crystal  space group  system  functional  result  measured
CSiSn₂  No. 8  -  DFT-r2SCAN  computed bandgap energy 0.00 eV  -
cadmium tin arsenide (CdSnAs₂)  No. 115  -  DFT-PBEsol  bulk modulus K 55 GPa  -
La2ReO5  I4/m  -  DFT-PBEsol  computed bandgap energy 1.02 eV  -
CdAs2O6  P-31m  +1.5% biaxial strain in the (0001) plane  DFT (LDA)  volume per atom 11.2 Å3/atom  unstrained CdAs2O6 (P-31m): volume 10.91 Å³/atom (293 K, diffraction)
lanthanum scandium hafnium oxide (LaScHf₂O₇)  No. 5  -  RPBE  electron effective mass m* 0.56 m_e  -
lead hafnium tin oxide (Pb₂HfSnO₆)  No. 99  -  MACE-MPA-0 (machine-learned potential)  volume per atom 14.4 Å3/atom  -
titanium cobalt nickel silicide (TiCoNiSi₆)  No. 156  uniaxially strained by -1% along [11̄00]  AM05  volume per atom 13.8 Å3/atom  -
ordered Si₁.₅Ge₁.₅N₄  No. 6  ε_biax = +0.75% in the (010) plane  DFT-PBEsol  mean biaxial stress (tension positive) 3.490 GPa  -
ordered Ge₀.₅Si₀.₅C  No. 160  -  PBE+D3  ΔH_f 0.31 eV atom⁻¹  -
yttrium thallium bromide (YTlBr₄)  No. 65  uniaxially strained by +0.75% along [001]  DFT-PBEsol  length of lattice vector a 10.18 Å; b-axis lattice constant 10.44 Å; c-axis lattice parameter 4.256 Å; volumetric mass density 4.501 g/cm^3; average nearest-neighbor distance ⟨d_NN⟩ 2.833 Å; smallest first-neighbour distance of bromine 2.718 Å  -
Cs2NbF6  P-3m1  -  DFT-PBEsol  ΔH_f -2.99 eV atom⁻¹  -
ordered Sc₀.₅In₀.₅N  No. 31  ε = +2.4% along [001], all other strain components zero  DFT-r2SCAN  static dielectric constant 12.2  -